Calculated properties

1. HgZn3S2Te2 (P3m1): Stillinger-Weber (force field) lowest Γ-point phonon frequency excluding acoustic modes (imaginary reported as negative) 23.23 cm^-1
2. Zr2CS MAX phase (P6_3/mmc), (11-20) plane strained biaxially by -1.2%: PW91 calculated energy band gap 0.0 eV [experiment: unstrained Zr2CS (211 MAX phase, hexagonal, P63/mmc): band gap 0 eV (metallic, no gap)]
3. In5Sc3N8 (Cmm2), (010) plane strained biaxially by +1.5%: optB88-vdW calculated energy band gap 0.8 eV
4. GaAlN2 (P3m1): r2SCAN meta-GGA calculated energy band gap 2.9 eV
5. PtPdNi2Si4 (Pm), +1.6% biaxial strain in the (001) plane: PET-OMat-S (machine-learned potential) atomic volume 14 Å3/atom
6. V2MnRu (P4/mmm), constrained to the V2MnCo lattice: vdW-DF-cx N(E) within ~0.2 eV of EF 0.729 states/eV per atom, average Fermi velocity 3.309 10⁵ m/s
7. BaHgPbSe3 (P-6), P = 4 GPa: PET-OMat-S (machine-learned potential) atomic volume 31 Å3/atom
8. TiNbO4 (P-4m2): DFT (PBE) formation energy from the elements -2.7 eV/atom